* hafnium(IV) oxide (space group No. 137): DFT (PBE) calculated direct band gap 4.806 eV [experimental value: HfO2 (monoclinic, P21/c): smallest direct gap = 5.61 eV (powder, 300 K, diffuse reflectance)]
* antimony sulfide bromide (space group No. 62): HSE06@PBE calculated direct band gap 2.553 eV [experimental value: band gap = 2.2 eV (single crystal, photoconductivity spectrum)]